At the PW91 level, hexagonal close-packed wolfram shows an average volume per atom of 16.5 Å³/atom. When W (Im-3m) is measured, the volume is 15.85 Å³/atom (298 K, diffraction).
At the DFT-PBEsol level, Lu4NiCd (space group F-43m) shows an average volume per atom of 22.7 Å³/atom.